DFT results

We ran r²SCAN+rVV10 on NaAlS2 (P3m1) and found that its magnetization M is 0.00 μB per atom.
We ran DFT-PBEsol on antimony in silver at +1.5 GPa and 275 °C (remark: positive pressure is hydrostatic tension) and found that its vacancy-impurity binding energy E_B is 0.214 eV, its exchange activation energy is 0.493 eV and its solute relaxation volume is 6.74 Å³.
When the (120) surface of Th2RuPtPb (Pmc21) is calculated with RPBE, the DFT-RPBE adsorption energy E_ad of molecularly adsorbed N2 is -0.43 eV.
When HfOs2 (P63/mmc) is calculated with DFT-r2SCAN, the volume per atom is 16.5 Å³ per atom.
We ran DFT-r2SCAN on PdPtSn2 (P-3m1) and found that its volume per atom is 20.3 Å³ per atom.
When SrHF (P4_2/mmc) is calculated with DFT-r2SCAN, the magnetization M is 0.00 μB per atom.
When Rb2ZrF6 (Cmcm) is calculated with DFT-r2SCAN, the mass per unit volume is 4.39 g/cc, the decomposition energy ΔE_d (compound minus competing phases) is -16 meV atom⁻¹ and the energy of cohesion is 5.06 eV atom⁻¹.
When CaAgSF (Ibam) is calculated with DFT-HSE06, the theoretical E_g^dir is 3.17 eV.
When SiO2 with the CHA topology at 385 K and 1.5 bar (Xe, single gas) is calculated with our DFT code (PBE-D4), the adsorption heat is 33.1 kJ/mol and the diffusion barrier is 13.7 RT.
When Zr2Al3 (Fdd2) is calculated with DFT-r2SCAN, the E_form is -0.57 eV atom⁻¹. In experiments on it, the formation enthalpy is -298 kJ/mol (orthorhombic Al3Zr2 type (oF40), 298 K, solution calorimetry in liquid Al).
When the (11-1) surface of Y2Ru2Al (C2/c) is calculated with RPBE, the RPBE ΔE_ads(*H) is -0.62 eV.
When Cu2O, doped with 10^19.6 cm⁻³ Li, grown at 990 °C with anion share 0 and 10^0 bar of hydrogen is calculated with VASP (PBEsol with hybrid band edges) (remark: hydrogen from H2 or its compound with the anion, whichever gives it the lower chemical potential), the acceptor energy level is 0.145 eV, the log10 of the number of compensating elementary charges per cm³ is 19.19, the log₁₀ of the solute saturation concentration in cm⁻³ is 21.34 and the dopant chemical potential relative to saturation is -0.437 eV.
We ran r²SCAN+rVV10 on PbSnF6 (R-3) and found that its magnetization M is 0.00 μB per atom.
When Ba3Nb8O13 (I4/mmm) (compare: mixture) is calculated with RPBE against the same mixture, the energy above the competing-phase mixture (RPBE) is 33 meV atom⁻¹.
When Cu3PO4 (C2/c) is calculated with DFT-HSE06, the theoretical bandgap is 2.33 eV.
When AcPt (Pm-3m) is calculated with DFT-PBE, the magnetization M is 0.00 μB per atom.
When MoSe2 containing 10^16.77 Nb atoms/cm³, grown at 440 °C and anion richness 0 (0 = anion-poor, 1 = anion-rich) is calculated with HSE06 defect energies in mass action, the log10 of the hole concentration in cm⁻³ is 16.46, the log₁₀ of the solute saturation concentration in cm⁻³ is 19.53 and the dopant chemical potential relative to saturation is -0.669 eV.
When CsK5(IO3)6 (P1) (no spin) is calculated with DFT-r2SCAN, the mass per unit volume is 4.18 g/cc and the energy of cohesion is 3.12 eV atom⁻¹.
When Li2Si2O5 (Pbcn) is calculated with DFT-r2SCAN, the volume per atom is 11.0 Å³ per atom. In the lab, Li2Si2O5 (Pbcn) shows a volume of 11.06 Å³/atom (diffraction).
We ran DFT-r2SCAN on LiUN2 (I41/amd) and found that its mass per unit volume is 8.47 g/cc, its decomposition energy ΔE_d (compound minus competing phases) is -55 meV atom⁻¹ and its energy of cohesion is 5.58 eV atom⁻¹.
When Y2Al5C5 (P-6m2) is calculated with DFT-PBEsol, the volume per atom is 13.2 Å³ per atom.
When a BaPdH(111) slab (Cmcm) is calculated with DFT-r2SCAN, the work function φ is 2.28 eV.
We ran our DFT code (PBE) on the −1.5% strained Pd/Ir/Ru(0001) surface at a temperature of 25 °C and a pressure of 10 Pa (remark: counted from water less hydrogen) and found that its energy of O(ads) is 1.79 eV.
When Na9Li19Si7O28 (P1) is calculated with DFT-r2SCAN, the E_form is -2.44 eV atom⁻¹.
When YOBr (Pmmn) is calculated with DFT-r2SCAN, the high-frequency dielectric constant ε_∞ (r2SCAN) is 3.24.
We ran HSE06 multiphonon and radiative capture coefficients in Shockley-Read-Hall statistics on the Ba impurity in a 6 nm Ga24In12N36 layer and found that its log10 of the Shockley–Read–Hall lifetime is -8.38 s.
When K2MoO4 (Fddd) is calculated with DFT-PBEsol, the volume per atom is 19.2 Å³ per atom. When K2MoO4 (C2/m) is measured, the volume is 18.21 Å³/atom (diffraction).
When CaNi4Zn2 (P4_2/mnm) is calculated with DFT-r2SCAN, the E_form is -0.16 eV atom⁻¹.
We ran our DFT code (PBEsol) on Si: the Si(001) surface with 1 Cl and 2 Ge added, structure cd0fb3 and found that its energy relative to the starting structure is -1.32 eV.
We ran DFT-PBE on Cu with 0.09% Ta, 40 nm grains and Σ5(100) twist boundaries and found that its activation energy Q of the metal in the covered grain boundary is 1.18 eV and its segregation energy (E_segr) is -0.638 eV.
We ran DFT-HSE06 on NaBaH3 (Pnma) and found that its theoretical bandgap is 3.54 eV.
When CaScGe2 (P2_1/m) is calculated with DFT-PBEsol, the volume per atom is 21.0 Å³ per atom.